Q: What does DFT (PBE) give for Si₃Sn (Fmm2, No. 42) (-0.75% (010) biaxial strain) (remark: doubtful: the gap is so narrow that the bands may be crossed or inverted)?
A: The computed smallest direct gap is 0.372 eV.

Q: What does HSE03 give for Al₃GaN₆Y₂ (P3m1, No. 156)?
A: The computed smallest direct gap is 2.135 eV.

Task: estimate the GW (G0W0 from PBEsol) result for O₃Y₂ (R-3c, No. 167) (+1.5% (0001) biaxial strain).
Answer: computed smallest direct gap 5.715 eV
In the lab, unstrained O3Y2 (bixbyite, Ia-3) shows a band gap of 5.5 eV.

Task: estimate the rSCAN result for a 2D slab of SSeZr.
Answer: computed smallest direct gap 1.575 eV